Calculated properties

monoclinic GeO8Ti2Zr (space group Pm) by DFT (PBEsol) -> computed width of the largest electronic gap close to EF 2.979 eV, computed energy gap between occupied and unoccupied states 2.979 eV
rhombohedral InN4Sc2Y (space group R3m) by PBE0+D3(BJ) -> computed width of the largest electronic gap close to EF 2.483 eV, computed energy gap between occupied and unoccupied states 2.483 eV
tetragonal BeCdP4Si2 (space group I-4), neutral Si_Be center, simulation box of 32 atoms by DFT (PBE) (remark: doubtful) -> computed width of the largest electronic gap close to EF 1.014 eV
Sb2SnTe4, Bi_Sb center in a sheet, 1-in-8 replacement by rSCAN -> computed width of the largest electronic gap close to EF 0.793 eV, computed energy gap between occupied and unoccupied states 0.793 eV
tetragonal HfO6Pb2Ti (space group P4mm), neutral V_Hf center, simulation box of 40 atoms by DFT (PBEsol) -> computed width of the largest electronic gap close to EF 1.370 eV, computed energy gap between occupied and unoccupied states 0.796 eV
orthorhombic B3N2P (space group Cmc21) by SCAN -> computed width of the largest electronic gap close to EF 3.377 eV, computed energy gap between occupied and unoccupied states 3.377 eV
monoclinic Ga2InP3 (space group Cm), -3.6% biaxial strain in the (11-20) plane ({110} of the parent cubic lattice) by r2SCAN meta-GGA -> computed width of the largest electronic gap close to EF 1.034 eV, computed energy gap between occupied and unoccupied states 1.034 eV
MgZnO2 (space group P4/mmm), neutral F interstitial, 32-atom cell by HSE06 hybrid DFT (remark: doubtful) -> computed width of the largest electronic gap close to EF 2.652 eV; vs experimental value: Mg0.5Zn0.5O (alloy): band gap = 4.5 eV (film, metastable solid solution)
tetragonal O4SbSc (space group I-4), Lu_Sc center, 1-in-8 replacement by PBE0 -> computed width of the largest electronic gap close to EF 6.208 eV, computed energy gap between occupied and unoccupied states 6.208 eV
Bi2InSbTe6, freestanding sheet by HSE06@PBE -> computed width of the largest electronic gap close to EF 0.949 eV, computed energy gap between occupied and unoccupied states 0.949 eV
Al3PAs2 (space group P3m1) by HSE06@PBE -> computed width of the largest electronic gap close to EF 1.958 eV, computed energy gap between occupied and unoccupied states 1.958 eV
cubic GeO2 (germanium dioxide) (space group Pa-3), neutral V_O center, simulation box of 24 atoms by HSE06 hybrid DFT -> computed width of the largest electronic gap close to EF 1.899 eV, computed energy gap between occupied and unoccupied states 1.899 eV; vs experimental value: undoped GeO2 (rutile, P42/mnm): band gap = 4.68 eV
hexagonal InO3Sc (space group P63/mmc) by B3LYP -> computed width of the largest electronic gap close to EF 4.324 eV, computed energy gap between occupied and unoccupied states 4.324 eV
orthorhombic CdSe3TeZn3 (space group Pmm2) by DFT (PBE) -> computed width of the largest electronic gap close to EF 0.702 eV, computed energy gap between occupied and unoccupied states 0.702 eV
trigonal MoSeTe3W (space group P3m1) by r2SCAN meta-GGA -> computed width of the largest electronic gap close to EF 0.698 eV, computed energy gap between occupied and unoccupied states 0.698 eV
rhombohedral Au3KRb2Sb2 (space group R-3m), neutral V_Au center, simulation box of 32 atoms by rSCAN -> computed width of the largest electronic gap close to EF 0.675 eV, computed energy gap between occupied and unoccupied states 0.000 eV
HfZrS2Se2 (space group P3m1) by DFT-LDA -> computed width of the largest electronic gap close to EF 0.343 eV, computed energy gap between occupied and unoccupied states 0.343 eV
θ-Al2O3 (space group C2/m) by HSE06+D3(BJ) -> computed width of the largest electronic gap close to EF 6.273 eV, computed energy gap between occupied and unoccupied states 6.273 eV; vs experimental value: band gap = 7.4 eV (θ)
In3GaAl2N6 (space group Cm), neutral In vacancy (site 1 of 3), 36-atom cell by DFT (PBE) -> computed width of the largest electronic gap close to EF 0.285 eV, computed energy gap between occupied and unoccupied states 0.070 eV
SnSi5C6 (space group R3), N substituting for C (site 4 of 4), 1 in 12 by GFN1-xTB (tight binding) -> computed width of the largest electronic gap close to EF 2.436 eV, computed energy gap between occupied and unoccupied states 0.000 eV
delafossite CuO2Rh, Mn_Rh center, 1-in-7 replacement by DFT (PBEsol) -> computed width of the largest electronic gap close to EF 0.292 eV, computed energy gap between occupied and unoccupied states 0.000 eV; vs experimental value: CuO2Rh (R-3m): optical gap = 1.9 eV (roughly, at an unstated temperature, by diffuse reflectance, on a powder)
ZnTe (zinc telluride), Al_Zn center, doped with 6.25% aluminum by r2SCAN+rVV10 -> computed width of the largest electronic gap close to EF 1.764 eV, computed energy gap between occupied and unoccupied states 0.000 eV; vs experimental value: undoped ZnTe (F-43m): band gap = 2.26 eV (bulk)
orthorhombic F8HfNa3 (space group Cmcm) by DFT (PBE) -> computed width of the largest electronic gap close to EF 5.766 eV, computed energy gap between occupied and unoccupied states 0.000 eV
rhombohedral AlInMgO4 (space group R3m), neutral In_Al center, simulation box of 28 atoms by PBE0@PBE -> computed width of the largest electronic gap close to EF 4.637 eV, computed energy gap between occupied and unoccupied states 4.637 eV
Ba3SrNb2O9 (space group P-3m1) by HSE06 hybrid DFT -> computed width of the largest electronic gap close to EF 4.327 eV, computed energy gap between occupied and unoccupied states 4.327 eV
LiCu3O2 (space group R-3m), neutral Li vacancy, 24-atom cell by DFT-LDA -> computed width of the largest electronic gap close to EF 1.342 eV, computed energy gap between occupied and unoccupied states 0.000 eV
orthorhombic AlIn3P4 (space group Pmm2) by DFT (PBE) -> computed width of the largest electronic gap close to EF 0.946 eV, computed energy gap between occupied and unoccupied states 0.946 eV; vs experimental value: AlIn3P4 (alloy, P63mc): band gap = 2.05 eV (nanostructure, 300 K, cathodoluminescence)
monoclinic AlAsInP (space group Cc), neutral V_As center, simulation box of 32 atoms by DFT (PBEsol) -> computed width of the largest electronic gap close to EF 0.494 eV, computed energy gap between occupied and unoccupied states 0.000 eV
trigonal MgO3Zn2 (space group P-3m1), neutral V_Zn center, biaxially strained by +3% in the (0001) plane ({111} in cubic notation), cell of 24 atoms by PBE+D3(BJ) -> computed width of the largest electronic gap close to EF 1.750 eV, computed energy gap between occupied and unoccupied states 0.000 eV; vs experimental value: MgO3Zn2 (alloy, P63mc): band gap = 3.99 eV (film, optical transmission)
trigonal MoSe3TeW (space group P3m1) by PBE+D3(BJ) -> computed width of the largest electronic gap close to EF 0.625 eV, computed energy gap between occupied and unoccupied states 0.625 eV
trigonal S4SnTi (space group P-3m1), neutral V_S center (next to 3 Ti), simulation box of 24 atoms by PBE+D3(BJ) -> computed width of the largest electronic gap close to EF 0.434 eV, computed energy gap between occupied and unoccupied states 0.000 eV
tetragonal C5Si4Sn (space group I-4m2), neutral Si_C center (site 3 of 3), simulation box of 50 atoms by HSEsol -> computed width of the largest electronic gap close to EF 1.234 eV, computed energy gap between occupied and unoccupied states 1.234 eV